Compound  Space group  System  Method  Remark  Result  experiment
TiTaCu2Ge4  P4mm  neutral Ta antisite on the Cu site, 32-atom cell, from the pure elements  r2SCAN+D3(BJ)-ATM+SOC  -  defect formation enthalpy ΔH_f 1.45 eV  -
YNiCuSi2(100)  I-4m2  11.8 Å film  r²SCAN  -  DOS within ~0.2 eV of E_F 0.497 states/eV per atom  -
HgZn3Se4  Pmn21  -  LDA (VWN)  -  calculated maximum gap around the Fermi energy 0.406 eV; calculated HOMO-LUMO energy gap ΔE_HL 0.406 eV  -
Y2Pd2In(100)  P4/mbm  7.7 Å film  r2SCAN+SOC  -  γ_surf 1.41 J/m2  -
Y2PTe  R-3m  neutral P vacancy, 28-atom cell, from the pure elements  r2SCAN+SOC  doubtful: it includes the strain energy of another functional's geometry  defect formation enthalpy ΔH_f 4.63 eV  -
ordered NaCl0.8Br0.2(110)  C2/m  11.4 Å film  LDA  -  calculated minimum vertical band gap 4.076 eV  -
inverse spinel diiron nickel tetraoxide  Imma  -  GGA-PBEsol  doubtful  DOS within ~0.4 eV of E_F 0.556 states/eV per atom; DOS spin polarization near E_F -80.48 %; largest local magnetic moment (spin contribution) 3.221 Bohr magnetons  NiFe2O4 (inverse spinel, Fd-3m): ordered moment = 4.73 μB (for Fe, octahedral B site, neutron diffraction)
MnCo6P4  P-6m2  -  MACE-MPA-0 (machine-learned potential)  -  C44 97.18 GPa; VRH Poisson's ratio 0.305  -
Sn2CN2O  Pccn  Br substituting for O, 1 in 8  HSE  doubtful: the cell isn't fully relaxed  substitution energy E_sub 3.23 eV  -
FrGaS2  C2/c  -  r²SCAN  -  mean atomic volume 32.6 Å^3/atom  -
Mg2Pt4Pd2B  -  (101) slab, about 9 Å thick ({111} on the underlying cubic axes)  r²SCAN  -  E_vac − E_F 5.02 eV  -
MnZnGa2  P4/mmm  Hg substitutional on Zn, 1 in 8  mBEEF  -  DOS within ~0.4 eV of E_F 0.268 states/eV per atom; total spin moment per cell 0.005 Bohr magnetons; largest local magnetic moment (spin contribution) 3.709 Bohr magnetons  -
BeCd4SSe4(11-20)  R3m  6.2 Å film  GGA-PBEsol  -  calculated band gap 1.70 eV  -
potassium hexachloroniobate(IV) (K2NbCl6)  P4/mnc  neutral missing Nb atom, 36-atom cell  HSE  -  DOS within ~0.4 eV of E_F 0.379 states/eV per atom  -
Nb3V3C4  Amm2  -  r²SCAN  -  polycrystalline transverse sound velocity 4.224 km s⁻¹; Debye temperature from elastic constants 633.7 K  -
Sr2ZnO3  C2/c  (001) surface, 17.7 Å film  optB88-vdW  -  electron affinity (EA) 2.59 eV  -
MgB2  -  (10-11) film, about 11 Å thick, with Sc for the outermost Mg  HSE  -  DOS within ~0.2 eV of E_F 0.153 states/eV per atom  -
Ag2SiS3  Cmc2_1  -  HSE  -  mean atomic volume 21.6 Å^3/atom  -
SnPbO3  R-3  -  r2SCAN+rVV10  -  calculated band gap 3.41 eV  SnPbO3 (Fd-3m): band gap = 2.8 eV (powder, UV-vis diffuse reflectance)
La4InTe3  I4/mmm  neutral missing Te atom (site 1 of 2), 32-atom cell  HSE12s  -  DOS within ~0.4 eV of E_F 0.433 states/eV per atom  -
NaFeGe2O6(110)  C2/c  13.1 Å film  r2SCAN+rVV10  not the ground state  electron affinity (EA) 5.20 eV  -
Ta9VMo6  Cm  far pair  HSE  doubtful: it includes the strain energy of another functional's geometry  defect pairing energy (negative when pairing is favourable) -0.092 eV  -
Pb4SSeTe2  Cm  -  GGA-PBEsol  without LO-TO splitting  highest optical phonon frequency at Γ 167 cm⁻¹  -
SrPt4Ga2  P42/mnm  -  OFR2  -  DOS within ~0.4 eV of E_F 0.379 states/eV per atom  -